Calculated properties

Task: estimate the WC result for SbO2 in I41/amd.
Answer: density of states within about 0.2 eV of the Fermi energy 0.229 states/eV per atom

Task: estimate the PET-MAD-S 1.6 (machine-learned potential) result for W3Ti in P2/m (uniaxial ε_[001] = +1.5%, ε_⊥ = 0).
Answer: strain energy E_s 3.648 meV per atom and uniaxial stress σ (positive in tension) 4.835 GPa

Q: What does SevenNet-l3i5 (machine-learned potential) give for Cu2Ni in Fm-3m (remark: without LO-TO splitting)?
A: The highest phonon wavenumber at q = 0 (without LO–TO splitting) is 259 cm⁻¹.

Q: What does DFT (PBEsol) give for B2 RuAl?
A: The cell volume per atom is 13.2 Å3/atom.
As measured, it has a volume of 13.39 Å³/atom (diffraction).